rVV10 gives β-MoB2 [R-3m] (remark: doubtful: it includes the strain energy of another functional's geometry) a formation energy of -0.38 eV per atom. Measurements on MoB2 (phase not stated) find a formation enthalpy of -23 kcal/mol (298 K).
PBE+D3(BJ) predicts that Na2H2PCl [Pm] (remark: doubtful) has a density of states within about 0.2 eV of the Fermi level of 0.072 states/eV per atom.
PET-OMat-S+D3(BJ) (machine-learned potential) gives WMoSSe3 [Cm] a lowest optical phonon at the zone centre (negative if imaginary) of 107.2 cm⁻¹.
LDA predicts that NiFe [Pm-3m] has a magnetic moment of 1.66 μB per atom. When Fe0.5Ni0.5 (alloy, Fm-3m) is measured, the saturation moment per atom is 1.69 μB (experimental value quoted from Swartzendruber et al.).
PBEsol gives CoNi4Si10 [R-3m] (-1.5% uniaxial strain along [0001]) a volume of 12.8 Å³ per atom.
PET-OMat-S (machine-learned potential) gives CdMnSe2 [C2/m] (biaxially strained by -0.5% in the (010) plane) a volume of 22.0 Å³ per atom.
r2SCAN predicts that Lu2InGaSe6 [P-3m1] has a formation energy of -1.04 eV per atom.
PBE predicts that BaYbPBr [R3m] (under uniaxial strain of -2.4% in the [0001] direction) has a volume of 31.8 Å³ per atom.
PBE gives Ti2InCN2 [Cm] a volume of 11.1 Å³ per atom.
HSE06@PBE gives Ge3Si13 [Cm] (biaxially strained by +0.8% in the (001) plane) a computed band gap of 1.03 eV.
PBE+D3(BJ) gives VSSe [P3m1] (remark: doubtful) a magnetic moment of 0.16 μB per atom.
PET-OMat-S (machine-learned potential) gives Pd2PSb2Cl [P21] (remark: without LO-TO splitting) a highest zone-center phonon of 295 cm⁻¹.
LAK gives brizziite (NaSbO3) a volume of 12.9 Å³ per atom. Experiment gives NaSbO3 (R-3) a volume of 12.92 Å³/atom (diffraction).
PBE+D3 predicts that CuAu-ordered AlGaAs2 [P-4m2] has a computed smallest direct gap of 0.938 eV.
PET-OMat-S (machine-learned potential) predicts that MgLa2S4 [Fd-3m] (at 3 GPa) (remark: without LO-TO splitting) has a highest zone-center phonon of 309 cm⁻¹.
revTPSS predicts that KSrNbPO6 [F-43m] has a computed band gap of 0.00 eV.
PBEsol gives VH [Fm-3m] (on the lattice of CoH) a density of states within about 0.2 eV of the Fermi level of 0.665 states/eV per atom and a mean Fermi velocity of 3.793 10⁵ m/s.
PBE predicts that InGaO3 [Pnma] has a formation energy of -1.64 eV per atom.
vdW-DF-cx predicts that TaHf3Si3Ge [Pm] (remark: doubtful: the cells may differ in a second way, such as a distortion that only some of them made, so their differences needn't come from the stated change) has a formation energy of -0.69 eV per atom.
PBE+rVV10L gives BaCd2S3 [Cmmm] (remark: doubtful: it includes the strain energy of another functional's geometry) a formation energy of -0.91 eV per atom.
PBE gives Tb4Ni13B4 [Cmmm] a volume of 13.4 Å³ per atom.
SevenNet-l3i5 (machine-learned potential) gives FeCoPdNi [Pmmm] (+3% uniaxial strain along [010]) a volume of 12.4 Å³ per atom.
PBE gives defect chalcopyrite MnGa2S4 (ferromagnetic (101) planes stacked antiferromagnetically) a magnetic moment of 0.00 μB per atom.
HSE06 predicts that YN [Fm-3m] (on the lattice of InN) (remark: doubtful: the step to a band edge, which was taken from another method's bands, may not hold here) has a computed smallest direct gap of 1.226 eV. As measured, unstrained YN (Fm-3m) has a smallest direct gap of 1.45 eV (powder, optical absorption edge).